Calculated properties

formula; symmetry; system; measured; method; remark; result
Au2In; I4/mmm, No. 139; -; -; LDA; -; formation energy -0.2 eV/atom
BLiO4Si; I-4, No. 82; -; -; QSGW; -; computed minimum direct band gap 11.55 eV
LuP6Y3Zr2; Amm2, No. 38; -; -; PET-OMat-S (machine-learned potential); -; bulk modulus B 97 GPa
AgPdPtSb; F-43m, No. 216; -; -; vdW-DF3-opt2; -; formation energy -0.2 eV/atom
C2HfNV2; P3m1, No. 156; -; -; PET-OMat-S (machine-learned potential); -; "elastic stiffness coefficient c44 168.7 GPa; isotropic Poisson ratio (VRH) 0.235; longitudinal wave velocity of the polycrystalline aggregate 7.269 km/s; shear sound speed (polycrystalline) 4.278 km/s; Debye temperature from elastic constants 653.9 K"
GaIrRuV; F-43m, No. 216; under an applied pressure of 4.5 GPa; -; MACE-MPA-0 (machine-learned potential); without LO-TO splitting; maximum zone-center phonon frequency (no LO-TO splitting) 234 cm⁻¹
SrPb2F6; Immm; -; -; SevenNet-0 (machine-learned potential); -; lowest Γ-point phonon frequency excluding acoustic modes (imaginary reported as negative) 51.31 cm⁻¹
WPd6Zn; P4/mmm; -; -; WC; -; electronic density of states near the Fermi level (within about 0.2 eV) 0.375 states/eV per atom
sodium thiophosphate; Pmn2_1, No. 31; cell parameters taken from Ag3PS4; unstrained Na3PS4 (P-421c): band gap 4.05 eV (powder, UV-vis diffuse reflectance); HSE06; -; computed minimum direct band gap 3.667 eV
ordered Hf0.5Zr0.5TiAs; I4mm, No. 107; -; -; TPSS; -; electronic density of states near the Fermi level (within about 0.2 eV) 0.507 states/eV per atom
CoNi3Pd2; P3m1, No. 156; -; -; HSEsol; -; atomic volume 12 Å^3/atom
BeMg3S2SeTe; Cm, No. 8; +1.6% [010] uniaxial strain, lateral dimensions fixed; -; DD-r²SCANH+SOC; -; computed electronic band gap 4.1 eV
Br2HgO2Sr2; C2/m, No. 12; -; -; r²SCAN+D3(BJ); -; atomic volume 23 Å^3/atom
V4Mn2Ir5Ru; I4/mmm; -; -; PET-OMat-S (machine-learned potential); -; formation energy -0.3 eV/atom
Se3TeTiW; P3m1, No. 156; -3% biaxial strain parallel to (0001); -; r²SCAN+D3(BJ); without LO-TO splitting; maximum zone-center phonon frequency (no LO-TO splitting) 359 cm⁻¹
Au2ScSn; P4/mmm, No. 123; -; -; r2SCAN; -; formation energy -0.5 eV/atom
GeRuZn2; P6_3/mmc, No. 194; -; -; HSE06; -; computed electronic band gap 0.0 eV
F2HNa3; P-3m1, No. 164; -; -; PBEsol; without LO-TO splitting; maximum zone-center phonon frequency (no LO-TO splitting) 871 cm⁻¹
Mo2PtTi; Ama2, No. 40; -; -; EAM (force field); -; bulk modulus B 213 GPa
NbVSe5; C2; -; -; PBEsol; doubtful: the cell and its end members may not have kept one structure; energy of mixing ΔE_mix (reference states: Nb2Se5 and V2Se5, both in space group C2/c) 6.995 meV per atom
Nb3Sc2Zn; P4/mmm, No. 123; cell parameters taken from Zr3Sc2Zn; -; r2SCAN; -; lowest Γ-point phonon frequency excluding acoustic modes (imaginary reported as negative) 81.57 cm⁻¹
ScGe2InSeS4; Cm; -; -; PBEsol; -; "calculated density 4.426 g cm⁻³; average nearest-neighbor distance 2.517 Å; a-axis lattice constant 11.97 Å; unit-cell parameter b 5.352 Å; lattice parameter c 8.377 Å; interaxial angle β in the conventional cell 134.3 deg"
Al2Ni3Ti; P4/mmm, No. 123; -; -; PBEsol; -; lowest Γ-point phonon frequency excluding acoustic modes (imaginary reported as negative) 126.3 cm⁻¹
fluorite-type cobalt disilicide; -; +2% biaxial strain parallel to (001); -; LDA; -; "electronic density of states near the Fermi level (within about 0.2 eV) 0.348 states/eV per atom; ⟨v_F⟩ 7.338 10⁵ m/s; ΔE vs. the undeformed cell 7.754 meV per atom; ⟨σ_∥⟩ (tension positive) 4.905 GPa"
Li2ScRhO4; P2/m; -; -; PBEsol; doubtful; static k value 27
ordered Sc2Te0.5Se2.5; C2, No. 5; -; -; PBEsol; -; formation energy -1.6 eV/atom
RuV; P4/mmm, No. 123; -; -; HISS+SOC; -; "electronic density of states near the Fermi level (within about 0.2 eV) 0.848 states/eV per atom; ⟨v_F⟩ 4.786 10⁵ m/s"
AlAs5Ga2Sc2; I-4m2, No. 119; -; -; HSE06; -; effective mass of electrons 0.20 m_e
Au3PdPt2; P-3m1, No. 164; -; -; PBEsol; -; formation energy 0.0 eV/atom
laughing gas; Pnma, No. 62; under an applied pressure of 2 GPa; -; rVV10; -; computed minimum direct band gap 5.524 eV
ordered Ge0.125Si0.875C; F-43m, No. 216; cell parameters taken from SnSi7C8; -; HSE06; -; computed minimum direct band gap 2.326 eV
wurtzite AlSb; P63mc; +0.75% biaxial strain in the (0001) plane; unstrained AlSb (F-43m): volume 28.86 Å³/atom (diffraction); r2SCAN; -; atomic volume 30 Å^3/atom